crystal & space group & system & theory & remark & result & expt. \\
\hline
Ga2InAs3 & I-4m2, tetragonal & - & BLYP & - & volume 28 Å³/atom & - \\
In3BNP3 & Cm, monoclinic & - & LAK & doubtful: it includes the strain energy of another functional's geometry & energy of formation -0.1 eV/atom & - \\
MgPb6Se7 & I4/mmm, tetragonal & - & r²SCAN & - & energy of formation -0.8 eV/atom & - \\
In5NP2As2 & R3m & -0.8% biaxial strain in the (0001) plane & GFN1-xTB (tight binding) & without LO-TO splitting & top optical phonon 445 cm-1 & - \\
CoTeI & Pmmn, orthorhombic & under 3 GPa pressure & r²SCAN+rVV10 & - & lowest optical phonon at the zone centre (negative if imaginary) 55.57 cm⁻¹ & - \\
InGaAl2P2Sb2 & P2 & +2.4% biaxial strain in the (001) plane, other dimensions held & PET-OMat-S (machine-learned potential) & without LO-TO splitting & top optical phonon 342 cm-1 & - \\
Pt4Ir & I4/m, tetragonal & -1% uniaxial deformation along [110] & HSE & - & density of states within about 0.2 eV of the Fermi level 0.982 states/eV per atom; energy relative to the unstrained cell 0.793 meV/atom; uniaxial stress, positive in tension -1.987 GPa & - \\
In4Al2NSb5 & Pm & - & HSE & - & density of states within about 0.4 eV of the Fermi level 0.105 states/eV per atom & - \\
ε-indium monoselenide & - & - & HSE06+D3 & - & volume 30 Å³/atom & - \\
Cu5Ni & P2/m, monoclinic & - & optB86b-vdW & doubtful: it includes the strain energy of another functional's geometry & energy of formation 0.0 eV/atom & - \\
pyrite-type silicon diphosphide & Pa-3, cubic & - & r²SCAN+D3(BJ)-ATM+SOC & - & volume 15 Å³/atom & volume 15.28 Å³/atom (diffraction) \\
SnInNi & Ima2, orthorhombic & - & SG4 & - & volume 18 Å³/atom & - \\
ZnCdGeSe4 & I-4, tetragonal & - & GGA-PBEsol & doubtful & hole mass (harmonic mean over directions) 0.242 m_e & - \\
AsOF & Pna21 & +3% uniaxial strain along [001], other dimensions held & PBEsol+D3(BJ) & - & computed smallest direct gap 4.243 eV & - \\
InAu & P63/mmc, hexagonal & - & OFR2 & - & energy of formation -0.3 eV/atom & InAu (phase not stated): formation enthalpy -10.8 kcal/mol (298.15 K) \\
Hf2TiSe4Te2 & C2/m & - & rVV10 & - & density of states within about 0.2 eV of the Fermi level 0.297 states/eV per atom; shear modulus (Hill average) 19.20 GPa; Young's modulus (Hill average) 47.79 GPa; Poisson's ratio (Hill average) 0.244 & - \\